crystal & symmetry & method & cell volume per atom [Å3/atom] & lab value \\
\hline
orthorhombic Na2MoO4 (sodium molybdenum oxide) & No. 63 & DFT-r2SCAN & 15 & Na2MoO4 (Fd-3m): volume = 13.50 Å³/atom (298 K, diffraction) \\
rhombohedral Hf2TiSeS5 & No. 166 & DFT-r2SCAN & 23 & - \\
rhombohedral KH3F4 & No. 167 & r²SCAN+rVV10 & 11 & volume = 11.86 Å³/atom (diffraction) \\
trigonal PtPo2 & No. 164 & r²SCAN+rVV10 & 28 & - \\
Ni2In2Ga & P-3m1 & DFT-r2SCAN & 16 & - \\
CuSi2P3 & Imm2 & r²SCAN+rVV10 & 18 & - \\
triclinic Pb2BI7 & No. 1 & r²SCAN+rVV10 & 47 & - \\
hexagonal Ba3CaPo2S3 & No. 193 & DFT-r2SCAN & 33 & - \\
orthorhombic Sr(OH)2 & No. 62 & DFT-r2SCAN & 12 & - \\
tetragonal ThOSe & No. 129 & optB86b-vdW & 19 & volume = 18.88 Å³/atom (100 K, diffraction) \\
triclinic MgPdCl4 (magnesium palladium chloride) & No. 2 & DFT-r2SCAN & 22 & - \\
cubic intermetallic LaPt3 & No. 221 & DFT-PBE & 19 & volume = 16.91 Å³/atom (diffraction) \\
trigonal Li3Mg2SbTe2 & No. 156 & DFT-r2SCAN & 27 & - \\
rhombohedral NaHf4P5 (sodium hafnium phosphide) & No. 166 & DFT-r2SCAN & 19 & - \\
RhSnTe2 & R-3m & BEEF-vdW & 26 & - \\
orthorhombic intermetallic NdMg5Ni & No. 63 & DFT-r2SCAN & 22 & volume = 22.02 Å³/atom (293 K, diffraction) \\
rhombohedral ThZnPN & No. 166 & r²SCAN+rVV10 & 18 & - \\
BaMgSbH & P3m1 & r²SCAN+rVV10 & 25 & - \\
orthorhombic intermetallic ZrGa2 & No. 65 & DFT-r2SCAN & 18 & volume = 17.69 Å³/atom (diffraction) \\
rhombohedral intermetallic MgMnAu5Zn3 & No. 160 & DFT-r2SCAN & 17 & - \\
tetragonal Ba2Ru2HgAs2 (barium ruthenium mercury arsenide) & No. 139 & DFT-r2SCAN & 26 & - \\
orthorhombic Li2PdO2 (lithium palladium oxide) & No. 71 & DFT-r2SCAN & 10 & volume = 10.41 Å³/atom (diffraction) \\
trigonal CsTi3S6 (cesium titanium sulfide) & No. 162 & DFT-PBE & 27 & - \\
monoclinic SrMo2N3 (strontium molybdenum nitride) & No. 12 & r²SCAN+rVV10 & 12 & - \\